## V4CoOs3 [Im-3m]
OFR2 results
mean density of states in a window of roughly ±0.4 eV centred on E$_F$: 0.905 states/eV per atom
degree of spin polarisation around E$_F$: 31.68 %
largest on-site spin moment: 1.485 μ_B

## Cu$_2$CoGeO$_5$ [C2/m]
HSE06 results
remark: doubtful
largest on-site spin moment: 2.703 μ_B

## La$_2$Ni$_3$Pd$_4$ [Fmmm]
WC results
remark: doubtful: it includes the strain energy of another functional's geometry
heat of formation: -0.49 eV per atom

## SrLa$_4$Mg [P4/mmm]
PBEsol results
mean atomic volume: 35.2 A^3/atom

## ordered Cd$_{0.5}$Zn$_{0.5}$S [Pmn2$_1$], (100) surface plane, film thickness 7.9 Å
r2SCAN+D3(BJ)+SOC results
remark: doubtful: it includes the strain energy of another functional's geometry
surface energy γ: 0.54 J m-2

## LaPdGa5 [P4/mmm], Ce substituting for La, 1 in 4
SOGGA results
remark: doubtful: it includes the strain energy of another functional's geometry
substitutional energy: -0.09 eV

## MnAu5Zn2 [Pbam], neutral Mn-on-Zn antisite, 32-atom cell
HSE06 results
mean density of states in a window of roughly ±0.4 eV centred on E$_F$: 0.260 states/eV per atom
degree of spin polarisation around E$_F$: -11.01 %
total magnetization of the cell: 22.68 μ_B
largest on-site spin moment: 4.513 μ_B

## eitelite Na$_2$MgC$_2$O$_6$, neutral vacant Mg site (Va$_{Mg}$), 44-atom simulation cell
r²SCAN results
average outward breathing displacement of the defect's nearest neighbours: 0.225 Å
maximum atomic displacement in the host lattice: 0.240 Å

## AlB2-type VB$_2$
PBEsol results
mean atomic volume: 7.7 A^3/atom
measured: volume = 7.82 Å³/atom (diffraction)

## KBiO$_2$ [C2/c], (100) surface plane, film thickness 12.8 Å
HSE06 results
electron affinity (EA): 2.73 eV

## Y$_6$AlTe$_2$ [P$\bar{6}$2m], neutral Te on the Y site (Te$_{Y}$) (11-fold site), 27-atom simulation cell
vdW-DF3-opt1 results
mean density of states in a window of roughly ±0.4 eV centred on E$_F$: 1.059 states/eV per atom

## VRh [P4/mmm]
r2SCAN-L results
mean density of states in a window of roughly ±0.4 eV centred on E$_F$: 1.106 states/eV per atom

## ordered In$_{0.5}$Ga$_{0.5}$As [R3], neutral vacant As site (Va$_{As}$) (site 1 of 4), 32-atom simulation cell
HSE03 results
computed largest eigenvalue gap in the neighborhood of the Fermi level: 0.436 eV
computed gap between the highest occupied and lowest unoccupied levels: 0.000 eV
measured: In0.5Ga0.5As (alloy, F-43m): band gap = 0.72 eV (polycrystal, 300 K, direct, n = 5e16 to 2.5e18 cm-3, photoconductivity)

## MnPtSe$_2$S$_2$ [P2/m]
LDA results
remark: not the ground state; doubtful: it includes the strain energy of another functional's geometry
E$_{mix}$ (ref. MnPtSe$_4$ and MnPtS$_4$, both P2/m): 3.139 meV/atom

## Pt$_2$CoNi$_3$Cu$_2$Ru$_8$ [I4mm]
r²SCAN results
computed band gap: 0.00 eV

## BaIrP [P213]
HSEsol results
mean density of states in a window of roughly ±0.4 eV centred on E$_F$: 0.240 states/eV per atom

## MgZnO2 [P63mc], neutral O vacancy (next to 1 Mg and 3 Zn), 32-atom cell, from the pure elements
r2SCAN+D3(BJ) results
E$_{form}$: 4.81 eV

## Pt$_5$Al [P$\bar{6}$2m], neutral interstitial H (H$_{i}$), Al-rich limit, 36-atom supercell
mBEEF results
remark: doubtful: it includes the strain energy of another functional's geometry
E$_{form}$: 0.66 eV

## Ti$_4$Ta$_4$C$_7$N [Fdd2], well-separated dopants
HSE06 results
remark: doubtful: it includes the strain energy of another functional's geometry
energy change ΔE on forming the pair from isolated defects: 0.091 eV

## TiCuSn$_4$ [P4/mcc], W on the Ti site (W$_{Ti}$), on 1 of 4 sublattice sites
SOGGA results
remark: doubtful: it includes the strain energy of another functional's geometry
substitutional energy: 1.11 eV

## HfSn$_2$S$_3$Se$_3$, neutral vacant S site (Va$_{S}$) (next to 1 Hf and 2 Sn) in a sheet, 27-atom simulation cell
rVV10 results
computed largest eigenvalue gap in the neighborhood of the Fermi level: 0.583 eV
computed gap between the highest occupied and lowest unoccupied levels: 0.000 eV

## Sc2TeSe [R-3m], (11-20) surface, 13.8 Å film
GAM results
vacuum work function: 3.31 eV

## TiRuFeGe [F$\bar{4}$3m], (110) surface plane, film thickness 8.3 Å
PET-OMat-S (machine-learned potential) results
surface energy γ: 2.17 J m-2

## SrCuO$_6$I [P312]
HSE06 results
remark: doubtful
reciprocal of the direction-averaged inverse hole effective mass: 5.808 m_e

## ZrGe2O6 [C2/c], Sc substituting for Zr, 1 in 4
PBEsol results
substitutional energy: 2.66 eV

## Y$_3$RhPd$_2$Sn$_3$ [P$\bar{6}$2m], (10$\bar{1}$0) surface plane, film thickness 19.5 Å
r2SCAN+SOC results
remark: doubtful: it includes the strain energy of another functional's geometry
surface energy γ: 1.37 J m-2

## CaTlI$_3$, Pb on the Tl site (Pb$_{Tl}$) in a sheet, on 1 of 6 sublattice sites
HSE06 results
substitutional energy: 1.51 eV

## MnFe$_3$PtNi$_3$ [P4mm], (110) surface plane, film thickness 5.5 Å
r²SCAN results
mean density of states in a window of roughly ±0.2 eV centred on E$_F$: 0.772 states/eV per atom
degree of spin polarisation around E$_F$: -47.80 %
largest on-site spin moment: 4.146 μ_B

## Na$_2$ScAgCl$_6$ [R3], neutral vacant Na site (Va$_{Na}$) (site 1 of 2), 30-atom simulation cell
PBEsol results
total magnetization of the cell: 1 μ_B
largest on-site spin moment: 0.178 μ_B

## WMo2CrN4 [P-6m2], (11-20) surface, 4.2 Å film
PBEsol+DMFT results
maximum PM-phase persistent d-shell moment: 1.036 μ_B
maximum short-time (τ = 0) d-shell moment: 2.141 μ_B
quasiparticle mass enhancement: 1.577

## YInSe$_3$ [P2$_1$/m], (010) surface plane, film thickness 6.2 Å
HSE06 results
computed minimum direct band gap: 2.397 eV

## CsClF$_2$ [C2/m], (010) surface plane, film thickness 12.1 Å
r²SCAN results
electron affinity (EA): 2.59 eV